Zr2BC (Amm2) / DFT-r2SCAN (remark: without LO-TO splitting) / highest optical phonon frequency at Γ 551 cm⁻¹
BiGaIn3P3 (#25) / DFT-PBEsol (remark: without LO-TO splitting) / highest optical phonon frequency at Γ 327 cm⁻¹
AsLaSb (#187) / optB88-vdW (remark: without LO-TO splitting) / highest optical phonon frequency at Γ 112 cm⁻¹
SrSn2 (P-3m1) / vdW-DF2 (remark: without LO-TO splitting) / highest optical phonon frequency at Γ 135 cm⁻¹
GeSi5 (#119) / DFT-PBEsol (remark: without LO-TO splitting) / highest optical phonon frequency at Γ 496 cm⁻¹
In2S (indium(I) sulfide) (#63) / DFT-r2SCAN (remark: without LO-TO splitting) / highest optical phonon frequency at Γ 163 cm⁻¹
β′-molybdic oxide, +2% biaxial (001) strain at constant perpendicular cell length / DFT-PBEsol (remark: without LO-TO splitting) / highest optical phonon frequency at Γ 1016 cm⁻¹; vs observed: unstrained MoO3 (Pnma): highest zone-centre phonon 996 cm⁻¹ (298 K, b_u Mo-O stretch, infrared)
TiTaW2 (F-43m) / PET-OMAD-S (machine-learned potential) (remark: without LO-TO splitting) / highest optical phonon frequency at Γ 260 cm⁻¹
InGa7As8 (R3m) / DFT-r2SCAN (remark: without LO-TO splitting) / highest optical phonon frequency at Γ 281 cm⁻¹
Si2Ti2W (#127) / DFT-PBEsol (remark: without LO-TO splitting) / highest optical phonon frequency at Γ 495 cm⁻¹
Be3ZnSeTe3 (Pm), +2% biaxial strain in the (100) plane / DFT-PBEsol (remark: without LO-TO splitting) / highest optical phonon frequency at Γ 508 cm⁻¹
Y10PN (P2/m) / DFT-r2SCAN (remark: without LO-TO splitting) / highest optical phonon frequency at Γ 389 cm⁻¹
Ca3Fe2O5 (Immm) / DFT-r2SCAN (remark: without LO-TO splitting) / highest optical phonon frequency at Γ 620 cm⁻¹
Pt3S2 (#155) / DFT-HSE06 (remark: without LO-TO splitting) / highest optical phonon frequency at Γ 300 cm⁻¹
NaLiRaSnSe4 (I-4), +1.2% uniaxial strain along [001] / DFT-r2SCAN (remark: without LO-TO splitting) / highest optical phonon frequency at Γ 316 cm⁻¹
γ-indium monoselenide (#160) / r2SCAN+D3(BJ) (remark: without LO-TO splitting) / highest optical phonon frequency at Γ 228 cm⁻¹; vs observed: highest zone-centre phonon 227 cm⁻¹ (gamma (layered), Raman)
Sr2CuO4 (I4/mmm) / DFT-r2SCAN (remark: without LO-TO splitting) / highest optical phonon frequency at Γ 554 cm⁻¹
wurtzite InP (P63mc) / DFT-PBEsol (remark: without LO-TO splitting) / highest optical phonon frequency at Γ 326 cm⁻¹; vs observed: InP (zinc blende (B3), F-43m): highest zone-centre phonon 306.9 cm⁻¹ (confocal micro-Raman)
In5N2P3 (#160) / DFT-PBEsol (remark: without LO-TO splitting) / highest optical phonon frequency at Γ 516 cm⁻¹
Cs2SnTe4Zn (#121) / DFT-HSE06 (remark: without LO-TO splitting) / highest optical phonon frequency at Γ 203 cm⁻¹
t-zirconium oxide, shear strain of +3% between the [100] and [001] directions / r2SCAN+D3(BJ) (remark: without LO-TO splitting) / highest optical phonon frequency at Γ 657 cm⁻¹; vs observed: unstrained ZrO2 (tetragonal, P42/nmc): highest zone-centre phonon 648 cm⁻¹ (powder, Raman spectroscopy)
AlNaS2 (#166), with the lattice vectors of AgAlS2 / DFT-PBEsol (remark: without LO-TO splitting) / highest optical phonon frequency at Γ 494 cm⁻¹
Cl5F3Pd2 (#8), -3.6% biaxial (001) strain at constant perpendicular cell length / DFT-r2SCAN (remark: without LO-TO splitting) / highest optical phonon frequency at Γ 628 cm⁻¹
In7As2Sb5 (R3m), +0.75% uniaxial strain along [11-20] / PET-MAD-S 1.6 (machine-learned potential) (remark: without LO-TO splitting) / highest optical phonon frequency at Γ 212 cm⁻¹
Mg2Sc2MoWO8 (C2/m), at 10 GPa / DFT-PBEsol (remark: not the ground state; without LO-TO splitting) / highest optical phonon frequency at Γ 714 cm⁻¹
AgBC4N4 (P-43m) / DFT-r2SCAN (remark: without LO-TO splitting) / highest optical phonon frequency at Γ 2349 cm⁻¹
CaClI (C2/m), at 2 GPa / r2SCAN+D3(BJ) (remark: without LO-TO splitting) / highest optical phonon frequency at Γ 259 cm⁻¹
AgCIrY2 (#123) / DFT-HSE06 (remark: without LO-TO splitting) / highest optical phonon frequency at Γ 823 cm⁻¹
Cu2HgSnTe4 (I-42m), +1.5% shear strain between [110] and [001] / MACE-MPA-0 (machine-learned potential) (remark: without LO-TO splitting) / highest optical phonon frequency at Γ 166 cm⁻¹
GeO4Sn (#119) / DFT-PBEsol (remark: without LO-TO splitting) / highest optical phonon frequency at Γ 782 cm⁻¹
Pt3SnTe8 (#12) / r2SCAN+D3(BJ) (remark: without LO-TO splitting) / highest optical phonon frequency at Γ 176 cm⁻¹
Mg2STe (#122) / DFT-PBEsol (remark: without LO-TO splitting) / highest optical phonon frequency at Γ 332 cm⁻¹